crystal	space group	case	functional	remark	result	experimental value
potassium tantalum bismuth oxide (K2TaBiO6)	Fm-3m, No. 225	lattice fixed to that of K2TaNbO6	r2SCAN	-	mean electronic dielectric constant ε∞ 4.708; long-wavelength index of refraction (isotropic average) 2.170; birefringence n∥ − n⊥ relative to the optic axis 0.000	-
InAlB2N4	P3m1	-	PBEsol	doubtful	mean electronic dielectric constant ε∞ 6.419; long-wavelength index of refraction (isotropic average) 2.534	-
wurtzite GaP	-	uniaxially strained by -0.8% along [0001]	PBEsol	doubtful	mean electronic dielectric constant ε∞ 10.34	unstrained GaP (zincblende, F-43m): electronic permittivity = 9 (298 K)
cinnabar HgTe	-	+1% biaxial (0001) strain at constant perpendicular cell length	r2SCAN	doubtful	mean electronic dielectric constant ε∞ 11.45; long-wavelength index of refraction (isotropic average) 3.383	unstrained HgTe (F-43m): refractive index = 3.7; unstrained HgTe (zincblende, F-43m): electronic permittivity = 14
Al2PAs	P3m1, No. 156	+1.5% (0001) biaxial strain	PBEsol+D4	-	mean electronic dielectric constant ε∞ 8.993; long-wavelength index of refraction (isotropic average) 2.999; birefringence n∥ − n⊥ relative to the optic axis -0.030	-
CuAu-ordered Ga2PAs	P-4m2	-	PBEsol	doubtful	mean electronic dielectric constant ε∞ 12.23; long-wavelength index of refraction (isotropic average) 3.497	-
Cd2ZnS2Se	Imm2, No. 44	-	PBEsol	doubtful	mean electronic dielectric constant ε∞ 6.794; long-wavelength index of refraction (isotropic average) 2.607	-
GeO2	P6_322, No. 182	-	PBE	-	mean electronic dielectric constant ε∞ 2.655; long-wavelength index of refraction (isotropic average) 1.629; birefringence n∥ − n⊥ relative to the optic axis 0.012	GeO2 (P42/mnm): electronic permittivity = 4.4 (along c); GeO2 (hexagonal, P3121): size of the birefringence = 0.04; GeO2 (phase not stated): refractive index = 1.708 (at 589 nm, 4-coordinate polymorph)
SrHCl	P4/nmm, No. 129	-	LDA	-	mean electronic dielectric constant ε∞ 3.727; long-wavelength index of refraction (isotropic average) 1.931; birefringence n∥ − n⊥ relative to the optic axis 0.000	-
gold tungsten sulfide (Au2WS4)	P-42m, No. 111	uniaxially strained by +1.5% along [110]	PBE+D3(BJ)	doubtful	mean electronic dielectric constant ε∞ 7.209; long-wavelength index of refraction (isotropic average) 2.685	-
TiSiO4	Cmmm, No. 65	+1.6% (001) biaxial strain	PBE	doubtful	mean electronic dielectric constant ε∞ 5.797	-
zinc-blende CdS	F-43m	-	PBEsol	doubtful	mean electronic dielectric constant ε∞ 6.524; long-wavelength index of refraction (isotropic average) 2.554	electronic permittivity = 5.27 (zincblende), refractive index = 2.5 (hawleyite, at 589 nm)
CuAu-ordered GaAlAs2	P-4m2, No. 115	-	PBE	doubtful	mean electronic dielectric constant ε∞ 12.10	-
As2O2BrI	P4mm, No. 99	-	PBE+D3(BJ)	doubtful	mean electronic dielectric constant ε∞ 10.11; long-wavelength index of refraction (isotropic average) 3.179	-
beryllium sulfide (BeS2)	Cccm, No. 66	+3% (001) biaxial strain	PBEsol	doubtful	mean electronic dielectric constant ε∞ 7.434; long-wavelength index of refraction (isotropic average) 2.727	-
calcium zinc nitride (Ca2ZnN2)	I4/mmm, No. 139	lattice fixed to that of Sr2ZnN2	PBEsol	doubtful	mean electronic dielectric constant ε∞ 6.231; long-wavelength index of refraction (isotropic average) 2.496	-